Simulation summary

Formula & Symmetry & Case & Theory & Remark & Result & experimental value \\
\hline
In6P5As & C222 & Ga substituting for In (next to 1 As and 3 P), 1 in 12 & PBE0@PBE & - & calculated largest spacing between adjacent energy levels near the Fermi level 1.758 eV; calculated highest occupied to lowest unoccupied eigenvalue gap 1.758 eV & - \\
cubic K2PdCl6 & Fm-3m, No. 225 & S-on-Cl substitution (S_Cl), 4.17% S & HSE & doubtful & calculated largest spacing between adjacent energy levels near the Fermi level 1.190 eV & - \\
Al2SeS & P-6m2 & Sb substituting for Se, 1 in 8 & LAK & - & calculated largest spacing between adjacent energy levels near the Fermi level 0.833 eV; calculated highest occupied to lowest unoccupied eigenvalue gap 0.000 eV & - \\
stishovite (SiO2) & - & F-on-O substitution (F_O), 25% F & GGA-PBE & - & calculated largest spacing between adjacent energy levels near the Fermi level 1.722 eV; calculated highest occupied to lowest unoccupied eigenvalue gap 0.000 eV & undoped SiO2 (P42/mnm): optical gap 8.75 eV (single crystal, 290 K, optical absorption threshold) \\
reidite (ZrSiO4) & I41/a & N substituting for O, 12.5% N & HSE06@PBE & - & calculated largest spacing between adjacent energy levels near the Fermi level 2.885 eV; calculated highest occupied to lowest unoccupied eigenvalue gap 2.674 eV; net spin magnetic moment per cell 1 Bohr magnetons; max. atomic spin moment ms 0.271 Bohr magnetons & undoped ZrSiO4 (I41/amd): band gap 7.1 eV (estimate from synchrotron-excited luminescence spectra) \\
monoclinic Mg2SnSiN4 & Pc, No. 7 & neutral Mg interstitial (Mg_i), 32-atom cell & r²SCAN+D3(BJ) & - & calculated largest spacing between adjacent energy levels near the Fermi level 1.410 eV; calculated highest occupied to lowest unoccupied eigenvalue gap 1.410 eV & - \\
monoclinic Ba2SrTi3O9 & Pm, No. 6 & N-on-O substitution (N_O) (site 1 of 9), 11.1% N & WC & - & calculated largest spacing between adjacent energy levels near the Fermi level 0.326 eV; calculated highest occupied to lowest unoccupied eigenvalue gap 0.000 eV & - \\
beta-Sn3N4 & P63/m, No. 176 & C-on-N substitution (C_N) (site 2 of 2), 1 in 16 & HSE06@PBE & - & calculated largest spacing between adjacent energy levels near the Fermi level 1.357 eV; calculated highest occupied to lowest unoccupied eigenvalue gap 1.357 eV; net spin magnetic moment per cell 1 Bohr magnetons; max. atomic spin moment ms 0.244 Bohr magnetons & undoped Sn3N4 (γ, spinel, Fd-3m): band gap 1.55 eV \\
PbFCl-type BaFBr & - & neutral vacant F site (Va_F), 24-atom cell & HSE06@PBE & - & calculated largest spacing between adjacent energy levels near the Fermi level 4.269 eV; calculated highest occupied to lowest unoccupied eigenvalue gap 1.091 eV; max. atomic spin moment ms 0.028 Bohr magnetons & undoped BaFBr (P4/nmm): band gap 8.3 eV (excitation spectrum threshold) \\
monoclinic ordered ZnSe0.5Te0.5 & P2, No. 3 & - & HSE06@PBE & - & calculated largest spacing between adjacent energy levels near the Fermi level 1.276 eV; calculated highest occupied to lowest unoccupied eigenvalue gap 1.276 eV & ZnSe0.5Te0.5 (alloy, F-43m): band gap 2.3 eV \\
GaSb-I & - & - & r²SCAN & - & calculated largest spacing between adjacent energy levels near the Fermi level 0.420 eV; calculated highest occupied to lowest unoccupied eigenvalue gap 0.420 eV & band gap 0.75 eV (zincblende, 300 K, direct) \\
monoclinic Ca2GeO4 & P21/c, No. 14 & neutral Ge on the Ca site (Ge_Ca) (site 2 of 2), 28-atom cell & GGA-PBEsol & - & calculated largest spacing between adjacent energy levels near the Fermi level 3.143 eV; calculated highest occupied to lowest unoccupied eigenvalue gap 3.143 eV & - \\
rhombohedral Hf3Si3N8 & R3, No. 146 & - & HSE06@PBE & - & calculated largest spacing between adjacent energy levels near the Fermi level 4.023 eV; calculated highest occupied to lowest unoccupied eigenvalue gap 4.023 eV & - \\
triclinic Cd5Zn5S2Te8 & P1, No. 1 & neutral Zn interstitial (Zn_i), 40-atom cell & r²SCAN & - & calculated largest spacing between adjacent energy levels near the Fermi level 1.169 eV; calculated highest occupied to lowest unoccupied eigenvalue gap 1.169 eV & - \\
trigonal ordered Mg0.5Zn0.5O & P3m1, No. 156 & - & HSE & - & calculated largest spacing between adjacent energy levels near the Fermi level 3.196 eV; calculated highest occupied to lowest unoccupied eigenvalue gap 3.196 eV & Mg0.5Zn0.5O (alloy): band gap 4.5 eV (film) \\
orthorhombic HfZrTi2O8 & Cmm2, No. 35 & - & r²SCAN & - & calculated largest spacing between adjacent energy levels near the Fermi level 2.717 eV; calculated highest occupied to lowest unoccupied eigenvalue gap 2.717 eV & - \\
monoclinic ordered MgS0.5Se0.5 & C2/m, No. 12 & under -2.4% of biaxial strain in the (11-20) plane ({110} on the underlying cubic axes) & GGA-PBE & - & calculated largest spacing between adjacent energy levels near the Fermi level 1.890 eV; calculated highest occupied to lowest unoccupied eigenvalue gap 1.890 eV & - \\
trigonal Cd5HgS5Se & P3m1, No. 156 & - & PBE+D3(BJ) & - & calculated largest spacing between adjacent energy levels near the Fermi level 0.656 eV; calculated highest occupied to lowest unoccupied eigenvalue gap 0.656 eV & - \\
rhombohedral NiO & R-3m, No. 166 & - & HSE & - & calculated largest spacing between adjacent energy levels near the Fermi level 4.514 eV; calculated highest occupied to lowest unoccupied eigenvalue gap 4.514 eV; max. atomic spin moment ms 1.644 Bohr magnetons & band gap 4.0 eV (powder, O K-edge x-ray emission and absorption), ordered moment 1.8 μB (NaCl type, rhombohedrally distorted, for Ni) \\
rhombohedral Sc2PbSnO6 & R3, No. 146 & neutral H interstitial defect (H_i), 30-atom cell & rVV10 & - & calculated largest spacing between adjacent energy levels near the Fermi level 1.268 eV; calculated highest occupied to lowest unoccupied eigenvalue gap 0.000 eV & - \\
tetragonal PbTiO3 & P4mm, No. 99 & neutral vacant O site (Va_O) (1-fold site), 30-atom cell & GGA-PBEsol & - & calculated largest spacing between adjacent energy levels near the Fermi level 1.279 eV; calculated highest occupied to lowest unoccupied eigenvalue gap 0.201 eV & - \\
tetragonal SnSSe & I41md, No. 109 & Bi-on-Sn substitution (Bi_Sn), 1 in 8 & r²SCAN & - & calculated largest spacing between adjacent energy levels near the Fermi level 0.342 eV; calculated highest occupied to lowest unoccupied eigenvalue gap 0.000 eV & SnSSe (alloy, P-3m1): band gap 1.59 eV (nanostructure, diffuse reflectance) \\
trigonal WMoSeTe3 & P3m1, No. 156 & Bi-on-Mo substitution (Bi_Mo), 1 in 4 & RPBE & doubtful: the moment doesn't fit the electron count, so bands are partly filled on this k-mesh & calculated largest spacing between adjacent energy levels near the Fermi level 0.330 eV; calculated highest occupied to lowest unoccupied eigenvalue gap 0.000 eV & - \\
trigonal SiC & P3m1, No. 156 & - & HSE & - & calculated largest spacing between adjacent energy levels near the Fermi level 2.687 eV; calculated highest occupied to lowest unoccupied eigenvalue gap 2.687 eV & SiC (hexagonal, P63mc): band gap 2.86 eV (single crystal) \\
mullite-type Bi2Al4O9 & - & neutral vacant Al site (Va_Al) (6-fold site), 30-atom cell & LDA & doubtful: the moment doesn't fit the electron count, so bands are partly filled on this k-mesh & calculated largest spacing between adjacent energy levels near the Fermi level 2.415 eV; calculated highest occupied to lowest unoccupied eigenvalue gap 0.000 eV & - \\
YSc2Al3N6 & C2 & neutral N interstitial, 36-atom cell & mBJ & - & calculated largest spacing between adjacent energy levels near the Fermi level 1.059 eV; calculated highest occupied to lowest unoccupied eigenvalue gap 0.327 eV & - \\
cubic SrTiO3 & Pm-3m, No. 221 & Nb-on-Ti substitution (Nb_Ti), 1 in 8 & HSE & doubtful: the k-mesh, or the interpolation on it, may be too coarse & calculated largest spacing between adjacent energy levels near the Fermi level 3.074 eV; net spin magnetic moment per cell 0.500 Bohr magnetons; max. atomic spin moment ms 0.167 Bohr magnetons & undoped SrTiO3 (Pm-3m): band gap 3.2 eV (298 K) \\
HfTiO4 & P21 & neutral O vacancy (site 3 of 4), 24-atom cell & HSE & - & calculated largest spacing between adjacent energy levels near the Fermi level 3.246 eV; calculated highest occupied to lowest unoccupied eigenvalue gap 0.592 eV & HfTiO4 (orthorhombic, Pbcn): optical gap 3.42 eV (film, annealed, indirect allowed transition, XPS Hf:Ti 0.38:0.62, optical absorption) \\
trigonal Al6PAs5 & P3m1, No. 156 & - & GGA-PBEsol & - & calculated largest spacing between adjacent energy levels near the Fermi level 1.277 eV; calculated highest occupied to lowest unoccupied eigenvalue gap 1.277 eV & - \\
rhombohedral InScGa2O6 & R3, No. 146 & - & HSE06+D3(BJ)-ATM & - & calculated largest spacing between adjacent energy levels near the Fermi level 4.559 eV; calculated highest occupied to lowest unoccupied eigenvalue gap 4.559 eV & - \\
wurtzite GaN & P63mc & - & HSE06@PBE & - & calculated largest spacing between adjacent energy levels near the Fermi level 3.214 eV; calculated highest occupied to lowest unoccupied eigenvalue gap 3.214 eV & band gap 3.4 eV (2H) \\
tetragonal Al3BN4 & P-42m, No. 111 & neutral Al on the B site (Al_B), under +2.4% of biaxial strain in the (001) plane, 32-atom cell & GGA-PBEsol & - & calculated largest spacing between adjacent energy levels near the Fermi level 2.833 eV; calculated highest occupied to lowest unoccupied eigenvalue gap 2.833 eV & - \\